First-principles data

Q: What does r²SCAN give for B6Nb5 [Cmmm] (-2.4% biaxial strain in the (100) plane, other dimensions held)?
A: The electronic density of states near the Fermi level (within about 0.4 eV) is 0.247 states/eV per atom, the energy difference ΔE with respect to the unstrained lattice is 28.45 meV per atom and the average of the two in-plane principal stresses (tension taken as positive) is -18.58 GPa.

Task: estimate the r²SCAN result for Re2U [Cmcm] (+3% biaxial strain in the (001) plane).
Answer: electronic density of states near the Fermi level (within about 0.4 eV) 1.556 states/eV per atom, energy difference ΔE with respect to the unstrained lattice 28.47 meV per atom and average of the two in-plane principal stresses (tension taken as positive) 8.284 GPa

Q: What does HISS give for ordered SnS0.25Se1.5Te0.25 [P3m1] (+3% uniaxial strain along [11-20])?
A: The electronic density of states near the Fermi level (within about 0.4 eV) is 0.079 states/eV per atom.

Task: estimate the SOGGA result for hcp Co [P63/mmc] (spins parallel).
Answer: electronic density of states near the Fermi level (within about 0.4 eV) 1.028 states/eV per atom, spin polarization around the Fermi energy -39.20 % and largest on-site spin moment 1.536 Bohr magnetons
In experiments on Co (P63/mmc), the ordered moment is 1.71 μB (powder, for Co).

Task: estimate the GGA-PBEsol result for Ag2Te2O7 [Imma] (-1.5% biaxial strain in the (001) plane) (remark: doubtful: the average over energy may be far from the value at the Fermi level itself, and can even change the other way).
Answer: electronic density of states near the Fermi level (within about 0.4 eV) 0.324 states/eV per atom

Task: estimate the GGA-PBEsol result for Nb2Mn2FeAl [Cmcm].
Answer: electronic density of states near the Fermi level (within about 0.4 eV) 0.988 states/eV per atom, spin polarization around the Fermi energy 33.88 % and largest on-site spin moment 1.525 Bohr magnetons

Q: What does HSE give for LaNb2ScSi2 [Ima2] (on the lattice of LuScNb2Si2)?
A: The electronic density of states near the Fermi level (within about 0.4 eV) is 0.538 states/eV per atom.

Task: estimate the BEEF-vdW result for BiCoGaInLa [P-1] (P-1 order).
Answer: electronic density of states near the Fermi level (within about 0.4 eV) 0.558 states/eV per atom

Q: What does HSE give for AgBi2Pd9 [P4/mmm] (at 2 GPa)?
A: The electronic density of states near the Fermi level (within about 0.4 eV) is 0.373 states/eV per atom.

Q: What does r²SCAN+SOC give for Ag4Cu10NiPt [Pm]?
A: The electronic density of states near the Fermi level (within about 0.4 eV) is 0.374 states/eV per atom.

Task: estimate the HSE result for VSn4S6Se4 [P3m1].
Answer: electronic density of states near the Fermi level (within about 0.4 eV) 0.142 states/eV per atom, spin polarization around the Fermi energy 49.46 % and largest on-site spin moment 1.846 Bohr magnetons

Q: What does HSE give for NiPtAl12 [P-1]?
A: The electronic density of states near the Fermi level (within about 0.4 eV) is 0.295 states/eV per atom.